Calculated properties

[r2SCAN] AuPd2RhMg4 (R-3m): lattice constant a = 4.469 Å, lattice constant c = 21.92 Å, density = 8.014 g/cm³, mean distance to the nearest neighbour = 2.689 Å, shortest distance between two atoms = 2.670 Å
[r2SCAN] Ge3Si3C4 (C2): lattice constant a = 4.646 Å, lattice constant b = 23.81 Å, lattice constant c = 3.269 Å
[r2SCAN] VMgO3 (Cmcm), aluminum on the magnesium site (Al_Mg), 1-in-6 replacement: lattice constant a = 5.223 Å, lattice constant b = 10.03 Å, lattice constant c = 5.234 Å, mean distance from the doped site to its 5 nearest neighbours = 1.867 Å, change in volume per atom = -1.129 %
[PBEsol] L10 PtNi, silicon on the platinum site (SiPt), 1-in-16 replacement: lattice constant a = 2.666 Å, lattice constant c = 3.577 Å, mean distance from the doped site to its 12 nearest neighbours = 2.568 Å, change in volume per atom = -1.040 %
[r2SCAN] ZnVMg6O8 (P4/mmm), chlorine on the oxygen site (Cl_O) (next to 2 Mg, 2 V and 2 Zn), x_Cl = 6.25%: lattice constant a = 4.316 Å, lattice constant c = 8.675 Å, mean distance from the doped site to its 6 nearest neighbours = 2.336 Å, change in volume per atom = 6.528 %
[r2SCAN] GaMg (P-6m2): lattice constant a = 3.162 Å, lattice constant c = 4.462 Å, density = 4.041 g/cm³, mean distance to the nearest neighbour = 2.883 Å, shortest distance between two atoms = 2.883 Å
[r2SCAN] Sr5Pt2Sn (Fmmm): lattice constant a = 11.67 Å, lattice constant b = 11.67 Å, lattice constant c = 15.37 Å
[r2SCAN] Ru2O5 (C2/c), nitrogen on the oxygen site (NO) (site 3 of 3), 1-in-20 replacement: lattice constant a = 12.20 Å, lattice constant b = 4.680 Å, lattice constant c = 5.259 Å, mean distance from the doped site to its 3 nearest neighbours = 1.946 Å, change in volume per atom = 0.053 %
[HSE06] Sr2GeF8 (C2/m): lattice constant a = 9.904 Å, lattice constant b = 7.529 Å, lattice constant c = 4.699 Å, density = 4.020 g/cm³, mean distance to the nearest neighbour = 2.016 Å, mean distance from Ge to its 6 nearest neighbours = 1.808 Å
[PBEsol] Pb6SbSnS8 (P1), short dopant–dopant distance: lattice constant a = 8.273 Å, lattice constant b = 8.299 Å, lattice constant c = 11.75 Å, shortest distance between the two Sb atoms = 4.051 Å
[r2SCAN] Ag3GaAl2 (Pmmn): lattice constant a = 4.728 Å, lattice constant b = 8.769 Å, lattice constant c = 4.777 Å, density = 7.500 g/cm³, mean distance to the nearest neighbour = 2.751 Å, shortest distance between two atoms = 2.734 Å
[r2SCAN] cubic CdCsCl3 (Pm-3m): lattice constant a = 5.260 Å; vs experiment: a = 5.2 Å (diffraction)
[r2SCAN] infinite-layer CuCaO2, lutetium on the calcium site (LuCa), 1-in-8 replacement: lattice constant a = 3.856 Å, lattice constant c = 3.145 Å, mean distance from the doped site to its 8 nearest neighbours = 2.385 Å, change in volume per atom = -0.142 %
[r2SCAN] Fe15Ni (Pm-3m), Cr substituting for Fe (site 4 of 4), 1 in 30 (remark: doubtful): lattice constant a = 5.715 Å, mean distance from the doped site to its 8 nearest neighbours = 2.495 Å, change in volume per atom = -0.048 %
[r2SCAN] VGa3O7 (R3m), titanium on the gallium site (Ti_Ga), 1-in-9 replacement: lattice constant a = 8.093 Å, lattice constant c = 6.955 Å, mean distance from the doped site to its 5 nearest neighbours = 1.938 Å, change in volume per atom = 0.505 %
[r2SCAN] Al3GaIn2As6 (P31m), germanium on the aluminum site (GeAl), 1-in-9 replacement: lattice constant a = 7.135 Å, lattice constant c = 6.742 Å, mean distance from the doped site to its 4 nearest neighbours = 2.556 Å, change in volume per atom = 0.788 %
[PBEsol] Sr2Pt4GaAl3 (C222): lattice constant a = 6.215 Å, lattice constant b = 6.240 Å, lattice constant c = 10.01 Å
[r2SCAN] In4La3Ge (I4/mcm): lattice constant a = 8.682 Å, lattice constant c = 12.17 Å; vs experiment: a = 8.517, c = 11.902 Å (single crystal, single-crystal X-ray diffraction)
[r2SCAN] Y4Mg5Ca (P4/mmm): lattice constant a = 3.835 Å, lattice constant c = 19.31 Å, density = 3.024 g/cm³, mean distance to the nearest neighbour = 3.316 Å, shortest distance between two atoms = 3.298 Å
[r2SCAN] Li2MgCoF6 (R3), Pb substituting for Li (6-fold site), 1 in 8: lattice constant a = 5.208 Å, lattice constant c = 13.78 Å, mean distance from the doped site to its 6 nearest neighbours = 2.498 Å, change in volume per atom = 7.065 %
[r2SCAN] ZrTe (P-6m2): lattice constant a = 3.807 Å, lattice constant c = 3.866 Å; vs experiment: a = 3.76, c = 3.86 Å (powder)
[r2SCAN] MgTiPd (P4/nmm), Nb substituting for Ti, 1 in 8: lattice constant a = 3.167 Å, lattice constant c = 10.08 Å, mean distance from the doped site to its 14 nearest neighbours = 2.949 Å, change in volume per atom = 0.501 %
[r2SCAN] Ir3FeHf4 (I4/mmm): lattice constant a = 4.619 Å, lattice constant c = 12.82 Å
[r2SCAN] ZrTi3Te8, Bi substituting for Te (next to 3 Ti) in a sheet, 1 in 24: lattice constant a = 7.717 Å, height between the outermost atoms = 3.588 Å, mean distance from the doped site to its 3 nearest neighbours = 2.893 Å, change in area per atom = 0.374 %